First-principles data

formula  space group  case  theory  remark  result  measured
tetragonal Cu₃SrO₄  P4/mmm  -  r2SCAN meta-GGA  -  magnetization M 0.15 μB/atom  -
orthorhombic FeCaSrBaO₅  Imm2  under 4 GPa  r2SCAN meta-GGA  doubtful  volume 13.7 Å³/atom  -
In3GaP4  Pm  -  HSE06 hybrid DFT  -  calculated electronic band gap 1.47 eV  In0.75Ga0.25P (P63mc): band gap = 1.6 eV (nanostructure, 10 K, photoluminescence assigned to band-to-band emission)
tetragonal Fe₂TaZr  P4/mmm  -  r2SCAN meta-GGA  without LO-TO splitting  ω_max(Γ) 239 1/cm  -